Computed values

Formula; Symmetry; System; Functional; Remark; Result; experiment
Ca₂SrHf₂O₇; I4/mmm; -; HISS+SOC; -; "calculated Eg (direct) 6.287 eV; harmonic mean of the directional hole effective masses 1.306 m_0"; -
ordered Mg₀.₂₅Hg₀.₃₇₅Zn₀.₃₇₅Se; P3m1; constrained to the Mg₂Hg₃Zn₃S₈ lattice; B1WC; -; calculated Eg (direct) 1.036 eV; -
wurtzite InP; P63mc; -2.4% uniaxial strain along [11-20]; LDA; -; calculated Eg (direct) 0.562 eV; InP (P63mc): band gap 1.42 eV (nanostructure, 300 K, photoluminescence)
ScCuHfS₄; Imma; -; r²SCAN+D3(BJ)-ATM; -; calculated Eg (direct) 0.175 eV; -
ScBi₃Se₄Te₂; Cm; -; HSEsol+SOC; -; calculated Eg (direct) 0.532 eV; -
Li4BrCl3; Amm2; -; M05-2X; -; calculated Eg (direct) 8.976 eV; -
ordered MoS₀.₅Se₀.₅Te; R3m; -1.2% equibiaxial strain in (0001); revPBE0; -; calculated Eg (direct) 2.250 eV; -
BeCdGe2As4; I-4; +1% uniaxial strain along [001]; HSE06; -; "calculated Eg (direct) 1.051 eV; energy difference ΔE with respect to the unstrained lattice 0.568 meV/atom; axial stress under uniaxial loading (tensile positive) 0.818 GPa"; -
CuAgIn₂Se₂Te₂; P1; shear strain of +2.25% between the [010] and [100] directions; PBEsol+D3; doubtful: the gap is so narrow that the bands may be crossed or inverted; calculated Eg (direct) 0.037 eV; -
NaLuRuH6; F-43m; +4.5% shear strain between [110] and [001]; HSE06; -; calculated Eg (direct) 4.068 eV; -
WTe₂; P6̄m2; -; r²SCAN+rVV10; -; calculated Eg (direct) 1.099 eV; -
ordered GaP₀.₄As₀.₄Sb₀.₂; R3m; -; HSE06; -; calculated Eg (direct) 0.500 eV; -
Hf₃TeSe₅; P31m; -; r2SCAN; -; calculated Eg (direct) 1.424 eV; -
Sn₃S₂Se₄; P3̄m1; constrained to the Zr₃S₂Se₄ lattice; HSE06; -; calculated Eg (direct) 1.687 eV; -
Ba₂LiO₂Br; R3̄m; -; PBEsol; -; calculated Eg (direct) 3.484 eV; -
ordered In₀.₅Ga₀.₅Se; P3m1; pressure: 2 GPa; rVV10; doubtful: the gap is so narrow that the bands may be crossed or inverted; calculated Eg (direct) 0.076 eV; -
ordered Rb₀.₅K₂.₅P; P3m1; -1.5% equibiaxial strain in (0001); Hartree-Fock; -; calculated Eg (direct) 5.257 eV; -
ordered Si₀.₄₃₇₅Ge₀.₅₆₂₅; P3m1; -; HSE06; -; calculated Eg (direct) 0.929 eV; -
CsN₃; R3̄m; -; GW (G₀W₀@HSE06); -; calculated Eg (direct) 7.019 eV; -
LiVTe2; P63/mmc; -1% biaxial strain in the (0001) plane; HSE06; -; "calculated Eg (direct) 0.719 eV; energy difference ΔE with respect to the unstrained lattice 1.768 meV/atom; mean in-plane stress σ∥ (positive = tensile) -1.345 GPa"; -
BaMgOPo; P63mc; +1% biaxial strain in the (0001) plane; PBEsol; -; calculated Eg (direct) 1.788 eV; -
stannite Cu₂CdSiTe₄; I4̄2m; -; GW (G₀W₀@PBEsol); -; calculated Eg (direct) 0.948 eV; -
LaTiNO2; I212121; -; SCAN0; -; calculated Eg (direct) 3.227 eV; -
KBa₂O₆I; Fm3̄m; -; DD-RSH-CAM; -; calculated Eg (direct) 7.199 eV; -